First-principles data

hexagonal SrCo6B4 (P6/mmm); DFT (PBE); atomic volume: 12 A^3/atom
hexagonal Mg2Bi (P6/mmm); r2SCAN meta-GGA; atomic volume: 26 A^3/atom
rock-salt CsF (Fm-3m); DFT-LDA; atomic volume: 25 A^3/atom; vs experiment: volume = 27.11 Å³/atom (diffraction)
orthorhombic ZrSe2 (Pca21), under an applied pressure of 7.5 GPa; DFT (PBEsol); atomic volume: 21 A^3/atom
orthorhombic Fe3CoNi8 (Pmmm); MACE-MPA-0 (machine-learned potential); atomic volume: 11 A^3/atom
rhombohedral SiC (R3m); DFT (PBEsol); atomic volume: 10 A^3/atom; vs experiment: SiC (P3m1): volume = 10.33 Å³/atom (diffraction)
orthorhombic ordered Hf1.5Zr0.5N (Immm); SevenNet-l3i5 (machine-learned potential); atomic volume: 16 A^3/atom
rhombohedral perovskite BiAlO3; SevenNet-l3i5 (machine-learned potential); atomic volume: 11 A^3/atom
monoclinic V3CrSi3 (C2/m); DFT (PBE); atomic volume: 13 A^3/atom
K3Ta2NbO9 (P4/mmm), +2% biaxial strain in the (110) plane; DFT (PBEsol); atomic volume: 13 A^3/atom
hexagonal ScGaO3 (P63/mmc); SevenNet-0 (machine-learned potential); atomic volume: 11 A^3/atom
monoclinic ordered Ge1.5Si1.5N4 (C2), -1% axial strain in the [100] direction; PET-MAD-S 1.6 (machine-learned potential); atomic volume: 10 A^3/atom